| Formula | Space group | Case | Functional | Remark | Average volume per atom [Å3/atom] | experiment |
|---|---|---|---|---|---|---|
| SnGe7Si4 | Cm | - | PET-MAD-S 1.6 (machine-learned potential) | - | 22.8 | - |
| K2MnCoF6 | No. 123 | [100] axis strained uniaxially by +0.8% | DFT-PBEsol | not the ground state | 13.8 | - |
| HfSnS4 | No. 115 | - | DFT-PBEsol | - | 20.8 | - |
| MgSnSiO5 | No. 38 | [001] axis strained uniaxially by +0.8% | rigid-ion Morse (force field) | - | 11.4 | - |
| ordered GaSb0.75As0.25 | No. 215 | [001] axis strained uniaxially by +2% | DFT (LDA) | - | 26.6 | - |
| Fe3Co4Ni2Si3 | No. 164 | - | DFT-PBE | - | 11.2 | - |
| TaNb2CN2 | No. 156 | - | MACE-MPA-0 (machine-learned potential) | - | 11.2 | - |
| CsAlO2 | No. 227 | - | DFT-PBE | - | 17.3 | volume 16.60 Å³/atom (diffraction) |
| TiNbGe2 | No. 38 | (100) plane strained biaxially by +1.5% | DFT-PBEsol | - | 16.5 | - |
| Co4AgPdSn2 | No. 160 | - | DFT-PBEsol | - | 14.2 | - |
| Cd2ZnTe3 | No. 186 | - | bond-order (force field) | - | 31.8 | - |
| ZrNbN2 | No. 166 | - | PW91 | - | 11.5 | - |
| In3Al3AsSb5 | No. 6 | - | PET-OMAD-S (machine-learned potential) | - | 30.5 | - |
| Th2Sb2SeO | No. 11 | under 3 GPa pressure | PET-OMat-S (machine-learned potential) | - | 24.9 | - |
| NbTi3O8 | No. 12 | (001) plane strained biaxially by +1.2% | DFT-PBE | - | 11.1 | - |
| B2 NiAl | Pm-3m | - | DFT-PBEsol | - | 11.7 | volume 11.96 Å³/atom (diffraction) |
| RhPtCu6 | No. 187 | (10-10) plane strained biaxially by -1% | DFT-PBE | - | 12.8 | - |
| TiHfCSi | No. 160 | under 6 GPa pressure | revTPSS | - | 13.7 | - |
| KBiF6 | No. 132 | - | DFT-PBE | - | 19.4 | KBiF6 (P-4c2): volume 17.33 Å³/atom (diffraction) |
| MnCdSb2S2 | No. 6 | - | DFT (LDA) | - | 20.3 | - |
| HgGeSe2 | No. 31 | (001) plane strained biaxially by -2.4% | SCAN | doubtful: it relaxed to a cell whose proportions differ from the given one's by over 8% | 24.1 | - |
| δ-TiN | - | (001) plane strained biaxially by +2.25% | optB86b-vdW | - | 9.8 | unstrained TiN (Fm-3m): volume 9.49 Å³/atom (diffraction) |
| trigonal Te | P3221 | +0.5% uniaxial strain along [1-100] | PBEsol+D3(BJ) | - | 30.9 | unstrained Te (P3121): volume 33.99 Å³/atom (diffraction) |
| Ca2N | R-3m | - | r²SCAN+rVV10 | - | 23.8 | volume 24.02 Å³/atom (298 K, diffraction) |
| CSi7 | No. 38 | (100) plane strained biaxially by +1.2% | DFT-PBEsol | - | 17.6 | - |
| MgZn4S5 | I-4 | - | DFT-r2SCAN | - | 20.2 | - |
| Cs2AgInBr3Cl3 | Cmcm | - | DFT-PBEsol | - | 30.5 | - |
| NaLuO2 | No. 166 | - | PET-MAD-S 1.6 (machine-learned potential) | - | 12.9 | - |
| wurtzite GaN | - | - | GFN1-xTB (tight binding) | - | 13.0 | volume 11.52 Å³/atom (diffraction) |
| TaSbO5 | No. 107 | under 2 GPa pressure | PET-MAD-S 1.6 (machine-learned potential) | - | 18.0 | - |
| CaAl2 | No. 139 | - | PET-OMat-S (machine-learned potential) | - | 22.2 | CaAl2 (Fd-3m): volume 21.49 Å³/atom (diffraction) |
| Cs2NaNiF6 | Fm-3m | - | DFT-PBE | - | 17.0 | - |